Simulation summary

CaSc2ZrO6 (R3), at 2.5 GPa / r2SCAN+D3(BJ) / average volume per atom: 12.2 Å³/atom
GaAgHf (P-6m2) / r²SCAN / average volume per atom: 17.8 Å³/atom
LaOBr (P4/nmm) / PET-MAD-S 1.6+D3(BJ) (machine-learned potential) / average volume per atom: 21.1 Å³/atom; vs experimental value: volume 21.07 Å³/atom (diffraction)
palmierite-type Ba3Nb2O8 (R-3m), -3% biaxial strain in the (10-10) plane / r2SCAN+rVV10 / average volume per atom: 16.7 Å³/atom; vs experimental value: unstrained Ba3Nb2O8 (R-3m): volume 17.29 Å³/atom (diffraction)
RuC₂ (Immm) / r2SCAN+rVV10 / average volume per atom: 9.2 Å³/atom
HgCdSTe (Cm) / Stillinger-Weber (force field) / average volume per atom: 29.1 Å³/atom
ZrSrAs₂O₈ (C2/m) / r²SCAN / average volume per atom: 15.0 Å³/atom
L12 Al₃Zr (Pm-3m), external pressure of 12 GPa / r²SCAN / average volume per atom: 15.6 Å³/atom; vs experimental value: Al3Zr (I4/mmm) at ambient pressure: volume 17.26 Å³/atom (diffraction)
ScY₂ (Cmcm) / rev-vdW-DF2 / average volume per atom: 29.3 Å³/atom
MnV₃Ta₂ (R-3m) / PET-OMat-S (machine-learned potential) / average volume per atom: 14.7 Å³/atom
L12 TaRh3 (Pm-3m) / DFT-LDA / average volume per atom: 14.0 Å³/atom; vs experimental value: volume 14.38 Å³/atom (diffraction)
Nb₃VC₂P₂ (P3m1) / GGA-PBEsol / average volume per atom: 12.7 Å³/atom
Zn₂STe (R3m) / r²SCAN / average volume per atom: 23.9 Å³/atom
MgPb₂SSe₂ (Imm2) / MACE-MPA-0 (machine-learned potential) / average volume per atom: 26.1 Å³/atom
Al₂B₂PAs₃ (Cm) / HISS / average volume per atom: 17.2 Å³/atom
Ga₂In₄As₃Sb₃ (P3m1), +0.5% [1-100] uniaxial strain / r²SCAN / average volume per atom: 30.0 Å³/atom